DFT results

Compound & Space group & Case & observed & Functional & Remark & Result \\
\hline
cubic NiCu & Pm-3m & - & - & MACE-MPA-0 (machine-learned potential) & - & ΔE relative to the CuPt-type structure 75.82 meV atom⁻¹ \\
trigonal W$_4$S$_7$Se & P3m1 & +1.8% shear strain between [1-100] and [0001] & - & PBE+D3(BJ) & - & ⟨d$_{NN}$⟩ 2.418 Å; shortest S–neighbor distance in the first coordination shell 2.402 Å; distance from sulfur to the furthest atom in its first coordination sphere 2.412 Å \\
trigonal CuAlNF & P3m1 & - & - & r2SCAN & - & volume per atom 12 Å3/atom \\
trigonal Cd$_6$Te$_5$Se & P31m & +0.8% biaxial strain in the (0001) plane & - & PBE & - & hole effective mass m$_h$* harmonically averaged over directions 0.144 m0; strain-induced change in total energy 0.705 meV atom⁻¹; average in-plane stress (tensile positive) 0.521 GPa \\
trigonal Ga$_2$AlPAs$_2$ & P3m1 & - & - & PBEsol & - & ΔE$_f$ -0.4 eV/atom \\
tetragonal Mg$_2$HgTe$_3$ & I-4m2 & - & - & PET-OMat-S (machine-learned potential) & - & volume per atom 35 Å3/atom \\
trigonal SnSiC$_2$ & P3m1 & -2.4% biaxial strain in the (0001) plane & - & MACE-MPA-0 (machine-learned potential) & - & strain-induced change in total energy 17.20 meV atom⁻¹; average in-plane stress (tensile positive) -8.829 GPa \\
Sr2Co2SnO7 & P-421m & - & - & r2SCAN & - & net magnetization 0.0 Bohr magnetons per atom \\
tetragonal SrCaTi$_2$O$_6$ & I-42m & - & - & PBEsol & - & wavenumber of the lowest-lying optical phonon at the Brillouin zone centre (negative if imaginary) -81.90 cm-1 \\
HfVTe$_4$ & - & 2D slab & - & PBE & - & net magnetization 0.2 Bohr magnetons per atom \\
MgGeSe$_3$ & - & 2D slab, on the lattice of CdGeSe3 & - & PBEsol+D3(BJ) & - & density of states within about 0.2 eV of the Fermi energy 0.423 states/eV per atom \\
monoclinic NbTi$_3$O$_8$ & P2/m & +1% biaxial strain in the (010) plane & - & MACE-MPA-0 (machine-learned potential) & - & volume per atom 11 Å3/atom \\
tetragonal ZrRuN$_2$ & P4/mmm & on the lattice of ZrCrN2 & - & MACE-MPA-0 (machine-learned potential) & - & bulk modulus K 355 GPa \\
rhombohedral TiSn$_3$Te$_8$ & R-3m & - & - & WC & doubtful: it includes the strain energy of another functional's geometry & ΔE$_f$ -0.2 eV/atom \\
BN & P-6m2 & - & BN (F-43m): volume 5.91 Å³/atom (diffraction) & GFN1-xTB (tight binding) & - & volume per atom 9 Å3/atom \\
orthorhombic Ti$_5$Nb & Pmm2 & - & - & PBEsol & - & ΔE$_f$ 0.0 eV/atom \\
monoclinic Pb$_2$SSe & C2/m & - & - & PET-OMat-S (machine-learned potential) & - & ΔE$_f$ -0.6 eV/atom \\
trigonal InGa$_3$S$_4$ & P3m1 & - & - & PBEsol & doubtful: it includes the strain energy of another functional's geometry & ΔE$_f$ -0.6 eV/atom \\
hexagonal MnMoN$_2$ & P-6m2 & at 9 GPa & - & HSEsol & - & net magnetization 0.0 Bohr magnetons per atom \\
cubic BiS$_2$ & Pa-3 & - & - & r2SCAN+D3(BJ) & - & ΔE relative to C2/m 336.1 meV atom⁻¹ \\
tetragonal NaCuHfN$_2$ & P-4m2 & - & - & PBE & - & ΔE$_f$ -0.7 eV/atom \\
FePt2Li & P4/mmm & - & - & rSCAN & not the ground state; doubtful: it includes the strain energy of another functional's geometry & ΔE$_f$ -0.4 eV/atom \\
tetragonal LaBi$_2$O$_4$Cl & P4/mmm & - & - & PBEsol+D3(BJ) & doubtful & hole effective mass m$_h$* harmonically averaged over directions 0.969 m0 \\
cubic CoMn & Pm-3m & - & - & PET-OMat-S (machine-learned potential) & without LO-TO splitting & highest phonon wavenumber at q = 0 (without LO–TO splitting) 264 cm-1 \\
scheelite-type NaO$_4$I & I4$_1$/a & +1.5% biaxial strain in the (001) plane & - & optB88-vdW & doubtful & hole effective mass m$_h$* harmonically averaged over directions 4.047 m0 \\
trigonal Mo$_2$SSe$_2$Te & P3m1 & P3m1 order with 27% unlike pairs & - & r2SCAN+rVV10 & doubtful: it includes the strain energy of another functional's geometry & energy per atom referenced to the P3m1-ordered phase with 8% unlike pairs 2.024 meV atom⁻¹ \\
ZnSnO2 & P4mm & - & - & LDA & without LO-TO splitting & highest phonon wavenumber at q = 0 (without LO–TO splitting) 548 cm-1 \\
BP & F-43m & on the lattice of BAs & - & LDA & - & ⟨d$_{NN}$⟩ 2.056 Å; average P-site bond length (4 nearest neighbors) 2.056 Å \\
orthorhombic Hf$_3$ZrC$_3$N & Pmmm & - & - & rSCAN & - & density of states within about 0.2 eV of the Fermi energy 0.163 states/eV per atom \\
SbSBr & Pnma & +1.2% biaxial strain in the (100) plane & SbSBr (Pnma): a = 8.2, b = 3.95, c = 9.7 Å (diffraction, on the paper's own axes); unstrained SbSBr (Pnma): density 4.94 g/cm³ (298 K, X-ray) & PBE+D3(BJ) & - & a-axis length 8.108 Å; cell parameter along the b axis 3.980 Å; cell length c 9.852 Å; volumetric mass density 4.884 g cm⁻³; ⟨d$_{NN}$⟩ 2.659 Å; shortest Sb–neighbor distance in the first coordination shell 2.513 Å \\
Ti₂SSeTe₂ & #156 & in the Hf₂SSeTe₂ lattice & - & PBE+D3(BJ) & doubtful: the result may have an error that comes from the set-up or the analysis & average Ti-site bond length (first coordination sphere) 2.610 Å \\
cubic Ba$_2$TiSnO$_6$ & Fm-3m & - & - & LDA & - & volume per atom 13 Å3/atom \\